Calculations on CsN [Immm, No. 71] with r²SCAN yield a largest atomic moment of 0.26 μB, a magnetisation of 0.00 T and a lead of parallel spins over the best other order of -18 meV per magnetic atom.

With r²SCAN, we obtain for antiperovskite Li3OBr [Pm-3m] (temperature: 300) a lattice thermal conductivity along c at 300 K by the Boltzmann equation in r2SCAN of 5.10 W/(m K).

Calculations on Ba2MnSe3 [Pnma, No. 62] with r²SCAN+rVV10 yield a bulk modulus of 42 GPa.

Calculations on Ag2InAlSe4 [I-4, No. 82] with r²SCAN+rVV10 yield a net magnetic moment of 0.00 μB per atom.

Experimentally, MoN (P63mc) has a volume of 10.01 Å³/atom (diffraction). Calculations on δ-molybdenum mononitride [P6_3mc, No. 186] with r²SCAN yield a volume of 10.0 Å³ per atom.

Calculations on Mg3SeS2 [P-3m1, No. 164] (temperature: 300) with derived from AMSET without the carriers' screening of phonons (r²SCAN's bands fitted to HSE06's, with spin-orbit coupling), and from the phonons' Boltzmann equation (r²SCAN) yield a peak figure of merit with holes at 900 K for the lattice scaled from 300 K of 0.152.

Calculations on the (101) surface of Sc5GeTe5 [C2/m] with r²SCAN+rVV10 yield a surface energy of 0.64 J/m².

Calculations on CaGd2Te4 [C2/m, No. 12] (temperature: 300) with Boltzmann equation in r²SCAN+rVV10 yield a mean width of the phonons, as a share of their frequency, at 300 K by the Boltzmann equation in r2SCAN of 1.22 % and a share of the lattice thermal conductivity that is tunnelling between modes at 300 K by the Boltzmann equation in r2SCAN of 2.50 %.

With r²SCAN, we obtain for ScZrN2 [P4/mmm, No. 123] a resistivity at 300 K of a square wire 8 nm wide in r2SCAN, with any correction for spin-orbit coupling of 19.8 μΩ cm, a Drude lifetime of the electrons at 300 K in r2SCAN, with any correction for spin-orbit coupling of 10.3 fs, a phonon-limited resistivity at 77 K by Ziman's formula in r2SCAN, with any correction for spin-orbit coupling of 0.56 μΩ cm, a plasma energy in r2SCAN, with any correction for spin-orbit coupling of 6.65 eV, a rise of the phonon-limited resistivity with temperature at 300 K in r2SCAN, with any correction for spin-orbit coupling of 0.482 % per K and a ratio of the highest to the lowest resistivity by direction in r2SCAN, with any correction for spin-orbit coupling of 1.09.

With r²SCAN with independent particles and HSE06's gap, where absorption reaches 1 per μm, we obtain for SrCaCd2O4 [R-3m, No. 166] (remark: 0.47 eV above the gap) a photon energy at which absorption reaches 1 per μm of 3.74 eV.

With Boltzmann equation in r²SCAN, we obtain for terbium(III) telluride [Fddd, No. 70] a share of the lattice thermal conductivity that is tunnelling between modes at 300 K by the Boltzmann equation in r2SCAN of 6.94 %, a ratio of the best direction's lattice thermal conductivity to the worst's at 300 K by the Boltzmann equation in r2SCAN of 1.11, a lattice thermal conductivity in its worst direction at 300 K by the Boltzmann equation in r2SCAN of 2.07 W/(m K), a mean width of the phonons, as a share of their frequency, at 300 K by the Boltzmann equation in r2SCAN of 1.19 % and a mean lattice thermal conductivity in r2SCAN at 300 K of 2.15 W/(m K).

Calculations on the CsCuCdS2(010) surface [Cmme, No. 67] with r²SCAN (remark: may be polar) yield a surface energy of 0.83 J/m².

Calculations on HgBeTe2 [I-42d, No. 122] (temperature: 600, bands: hse06, carriers: electrons, doping: 19) with r²SCAN's bands fitted to HSE06's (with spin-orbit coupling) yield a band gap of the bands used, in HSE06 with spin-orbit coupling of 1.56 eV.

With Boltzmann transport at a constant relaxation time (r²SCAN's bands fitted to HSE06's, with spin-orbit coupling), we obtain for zinc-blende ZnS [F-43m] a ratio of the best axis's peak power factor with electrons at 600 K to the worst axis's at that doping of 1.0, a ratio of the best axis's peak power factor with holes at 600 K to the worst axis's at that doping of 1.0 and a complexity factor with 10²¹ holes per cm³ at 600 K of 4.4.

With r²SCAN, we obtain for Ba3Yb2O5Te [P4/mmm, No. 123] (remark: the magnetic order is undecided) a net magnetic moment of 0.00 μB per atom.

Calculations on A15 Mo3Sn [Pm-3n, No. 223] with r²SCAN yield a bulk modulus of 230 GPa.